Computed values

Crystal, Space group, System, lab value, Method, Remark, Result
ZrTi2AgN, No. 123, -, -, HSE06 hybrid DFT, -, volume per atom 15.2 Å³ per atom
Cs2Pd2PtSe4, No. 69, (010) in-plane biaxial strain of +0.75%, -, r2SCAN meta-GGA, -, strain energy 0.308 meV/atom; mean in-plane stress σ_∥ (positive = tensile) 0.217 GPa
GaAl4As5, No. 160, -, -, PET-OMAD-S+D3(BJ) (machine-learned potential), -, Debye temperature from elastic constants 352.2 K
K2CdThTe4, No. 10, -, -, DFT (PBEsol), -, electron effective mass m* 0.58 m₀
La2S2Se, No. 71, -, -, r2SCAN meta-GGA, -, electron effective mass m* 0.74 m₀
BaRh2Sn, No. 166, "[0001] axis strained by +1.5%, remaining dimensions unchanged", -, PET-OMAD-S (machine-learned potential), without LO-TO splitting, highest-frequency Γ mode without LO–TO splitting 218 1/cm
Co2Ni4Pt3, No. 12, -, -, DFT (PBEsol), -, volume per atom 12.3 Å³ per atom
T′-La2CuO4, No. 139, -, La2CuO4 (Cmce): volume = 13.58 Å³/atom (diffraction), AM05, -, volume per atom 14.1 Å³ per atom